Simulation summary

Within PBE, tetragonal Cu2InGaSe4 (I-4) (+3% biaxial strain in the (001) plane) is found to have a cell volume per atom of 24.6 Å^3/atom.

Within r2SCANh, trigonal Sc3InGa2N6 (P3m1) (-1.2% biaxial strain in the (0001) plane) is found to have a calculated E_g^dir of 2.608 eV.

Within PBEsol, monoclinic In2Al3NP4 (Cm) (-1% biaxial strain in the (010) plane) is found to have a hole conductivity effective mass (directional harmonic mean) of 0.428 mₑ, a strain energy E_s of 2.325 meV/atom and a ⟨σ_∥⟩ (tension positive) of -1.832 GPa.

Within PBEsol, monoclinic GeZr2O6 (C2) is found to have a ΔH_f of -2.73 eV per atom.

monoclinic Hg4Cr2As3I3 (Pm) (+1.5% biaxial strain in the (100) plane, other dimensions held) was studied in PBEsol, where its calculated energy gap equals 0.00 eV.

tetragonal Mg6CdZnO8 (P4/mmm) was studied in PBE, where its effective mass of electrons equals 0.27 mₑ.

TaMo3S5Se3 (P3m1) (+3% biaxial strain in the (0001) plane, other dimensions held) was studied in HSE06, where its calculated energy gap equals 0.00 eV.

hexagonal Cu4As2Se (P-6m2) was studied in MACE-MPA-0 (machine-learned potential), where its lowest optical phonon frequency at Γ (imaginary shown as negative) equals -63.88 cm^-1.

cubic Cs2AgBiF6 (Fm-3m) was studied in PBEsol, where its hole conductivity effective mass (directional harmonic mean) equals 0.805 mₑ.

Within SevenNet-0 (machine-learned potential), monoclinic ordered PtGe0.5Si0.5 (P21/m) is found to have a polycrystalline shear modulus in the Voigt-Reuss-Hill approximation of 12.41 GPa and an E_Hill of 35.97 GPa.

orthorhombic MgDyCr (Pnma) was studied in PBE, where its cell volume per atom equals 23.3 Å^3/atom.

Within rigid-ion Morse (force field), alpha-quartz GeO2 is found to have a cell volume per atom of 16.6 Å^3/atom. As measured, it has a volume of 13.53 Å³/atom (diffraction).

cubic Ba2TiPbO6 (Fm-3m) was studied in TASK (remark: doubtful), where its hole conductivity effective mass (directional harmonic mean) equals 1.238 mₑ.

Within PBEsol, tetragonal NaEuCd2 (P4/mmm) (on the lattice of NaEuTl2) is found to have a net magnetic moment μ of 1.81 Bohr magnetons per atom.

Within LDA, rhombohedral Al5Cl9 (R-3c) (at 6 GPa) is found to have an effective mass of electrons of 0.43 mₑ.

orthorhombic LiInSeTe (I212121) was studied in LDA, where its calculated E_g^dir equals 1.250 eV.

Within LAK, trigonal HfRuN2 (P-3m1) (remark: doubtful: it includes the strain energy of another functional's geometry) is found to have a ΔH_f of -0.41 eV per atom.

tetragonal CoNi2Cu (I-4m2) was studied in EAM (force field), where its compression modulus equals 168 GPa.

rhombohedral ordered Ge0.2Si0.8C (R3m) (-1.5% biaxial strain in the (0001) plane) was studied in GFN1-xTB (tight binding), where its cell volume per atom equals 11.2 Å^3/atom.

rhombohedral ScBi2FeO6 (R3) (+6.75% shear strain between [11-20] and [0001]) was studied in PBEsol (remark: not the ground state), where its calculated energy gap equals 0.78 eV.

Within PBEsol, NaCl-type SrTe (-3.6% biaxial strain in the (111) plane) (remark: without LO-TO splitting) is found to have a highest-frequency Γ mode without LO–TO splitting of 133 cm^-1.

Within PBEsol, orthorhombic MgZnSeTe (Pmm2) is found to have a hole conductivity effective mass (directional harmonic mean) of 0.309 mₑ.

rhombohedral RuMn3Se8 (R-3) was studied in optB88-vdW, where its net magnetic moment μ equals 0.26 Bohr magnetons per atom.

orthorhombic NaMnTiO4 (Pnma) was studied in PBE+U, where its net magnetic moment μ equals 0.00 Bohr magnetons per atom.

wurtzite GaP (P63mc) (+2.4% uniaxial strain along [11-20], other dimensions held) was studied in GW (G0W0@PBEsol), where its calculated E_g^dir equals 1.712 eV. As measured, GaP (P63mc) has a band gap of 2.19 eV (nanostructure, film, 10 K, photoluminescence excitation).

rhombohedral ordered Cs0.5Rb0.5F (R-3m) was studied in PBE, where its compression modulus equals 23 GPa.

beta-NaHSO4 was studied in PBE, where its ΔH_f equals -1.52 eV per atom. In experiments on NaHSO4 (P-1), the formation enthalpy is -1125.5 kJ/mol (298 K).

Within PET-OMAD-S (machine-learned potential), rhombohedral ZrWC2 (R-3m) is found to have a cell volume per atom of 11.3 Å^3/atom.

monoclinic Cr2SeO4F2 (C2/c) was studied in PBE+U, where its ΔH_f equals -1.86 eV per atom.

Within rSCAN, a 2D sheet of NbO2 is found to have an average DOS within approximately ±0.2 eV of the Fermi level of 0.724 states/eV per atom.

monoclinic CuSnZn2O4 (C2/m) (+1.5% biaxial strain in the (001) plane) was studied in PBE, where its calculated energy gap equals 0.00 eV.

Au5Ag2 (R-3m) was studied in PBE, where its cell volume per atom equals 17.9 Å^3/atom.